DFT results

AlGa₂N₃ (P6₃mc, #186) | SCAN | theoretical band gap: 3.08 eV; vs experiment: AlGa2N3 (alloy, P63mc): band gap = 4.09 eV (film, photoluminescence peak)
MgO₃Zn₂ (Cm, #8), -1.6% biaxial strain in the (001) plane | PET-OMat-S (machine-learned potential) | cell volume per atom: 12.1 Å3/atom